Calculated properties

formula & space group & case & theory & remark & result & measured \\
\hline
CsH$_3$Cd$_2$S$_2$O$_{10}$ & C2/m & - & r2SCANh & - & calculated bandgap 4.87 eV & - \\
Al$_4$CuCo$_3$ & P2/m & under uniaxial strain of +1.2% in the [001] direction & r2SCAN & - & longest Co–X distance (X = first-shell neighbor) 2.930 Å; mean transverse strain ε$_{trans}$ -0.240 % & - \\
MnBa$_2$S$_3$ & Pnma & - & HSE06 & not the ground state & m$_e$* 0.59 m0 & - \\
GaIn$_6$Sb$_7$ & R3 & - & MACE-MPA-0 (machine-learned potential) & - & incompressibility 42 GPa & - \\
W$_5$TaTi$_2$ & P4$_2$/mmc & - & PET-MAD-S 1.6 (machine-learned potential) & - & arithmetic mean of the Voigt and Reuss shear moduli 65.89 GPa; E$_{VRH}$ 178.5 GPa; elastic tensor component C$_{11}$ 279.1 GPa; elastic tensor component C$_{12}$ 165.8 GPa; elastic tensor component C$_{13}$ 168.1 GPa; elastic tensor component C$_{33}$ 278.7 GPa & - \\
V$_2$MnPbK$_2$O$_8$ & P-3m1 & - & PET-OMat-S (machine-learned potential) & - & incompressibility 64 GPa & - \\
Pt$_3$Mn & P4/mmm & +2.4% biaxial (001) strain at constant perpendicular cell length & v2-sregTM & - & magnetic moment 0.00 μB/atom & Pt3Mn (Pm-3m): net moment = 1.01 μB/atom (give or take 0.08, on a bulk sample) \\
Ga$_3$In$_5$Se$_8$ & P3m1 & under uniaxial strain of +1% in the [11-20] direction & r2SCAN+D3(BJ) & - & lattice parameter along the a axis 3.917 Å; unit-cell edge length c 33.26 Å; density 5.283 g cm⁻³; average nearest-neighbour interatomic distance 2.569 Å; d$_{min}$(Se–first shell) 2.503 Å; longest Se–X distance (X = first-shell neighbor) 2.625 Å & - \\